Calculated properties

Compound  Symmetry  System  lab value  Method  Remark  Result
A15 PtMo<sub>3</sub>  Pm-3n, #223  -  -  DFT-LDA  -  formation energy -0.1 eV per atom
AlNaPoTe  Ima2, #46  -  -  r2SCAN meta-GGA  -  density 5.233 g/cm³; mean distance to the nearest neighbour 2.880 Å; lattice constant a 6.950 Å; lattice constant b 8.360 Å; lattice constant c 8.445 Å; mean distance from Po to its 2 nearest neighbours 2.737 Å
Cu<sub>2</sub>Au<sub>2</sub>ZrScMg<sub>2</sub>  P-4m2, #115  -  -  PET-OMat-S (machine-learned potential)  -  shear modulus (Hill average) 30.44 GPa; Young's modulus (Hill average) 82.68 GPa; elastic constant C11 151.2 GPa; elastic constant C12 52.85 GPa; elastic constant C13 86.53 GPa; elastic constant C33 118.2 GPa
ordered Ge<sub>0.125</sub>Si<sub>0.875</sub>  I-42m, #121  +1% biaxial strain in the (001) plane  -  revTPSS  -  volume 20 Å³ per atom
β-moly disilicide  -  -2.4% biaxial strain in the (10-10) plane  unstrained MoSi2 (I4/mmm): highest zone-centre phonon 440 cm⁻¹ (Raman scattering)  BEEF-vdW  without LO-TO splitting  highest zone-center phonon frequency 445 cm⁻¹
alpha-elemental boron  -  +0.75% uniaxial strain along [11-20]  unstrained B (R-3m): volume 7.32 Å³/atom (diffraction)  PET-OMAD-S (machine-learned potential)  -  volume 7 Å³ per atom
Al<sub>2</sub>GaScN<sub>4</sub>  Cmmm, #65  +1.5% uniaxial strain along [100]  -  r2SCAN meta-GGA  -  lowest optical phonon at the zone centre (negative if imaginary) 168.9 cm⁻¹
aluminium monoxycarbide (Al<sub>2</sub>CO)  P-4m2, #115  -  -  LMBJ  -  computed band gap 2.1 eV